## trigonal Cu$_6$S$_5$Te (space group P3m1, No. 156)
PET-OMat-S (machine-learned potential) results
average volume per atom: 18.7 A^3/atom

## monoclinic ruthenium tetraoxide (space group C2/c, No. 15)
rev-vdW-DF2 results
average volume per atom: 15.3 A^3/atom

## monoclinic HfSnCl$_8$ (space group P2, No. 3)
PBE+D3(BJ) results
average volume per atom: 27.4 A^3/atom

## rhombohedral NaPb (space group R$\bar{3}$m, No. 166)
optB88-vdW results
average volume per atom: 30.4 A^3/atom
experiment: NaPb (I41/acd): volume = 31.04 Å³/atom (diffraction)